DFT results

According to HSE06, Cu2GaAlO4 in P-3m1 has a calculated band gap of 2.67 eV. As measured, CuAl0.5Ga0.5O2 (alloy, R-3m) has a band gap of 2.84 eV (optical absorption).
At the LDA level, Ta<sub>3</sub>SbO<sub>10</sub> in Pmm2, No. 25 shows a mean electron mass of 0.61 electron masses.
According to WC, HfWSi in Ima2 has a density of states within about 0.2 eV of the Fermi level of 0.504 states/eV per atom.
At the AM05 level, KLiSnN2 in P-4m2, no. 115 shows a mean electron mass of 0.22 electron masses.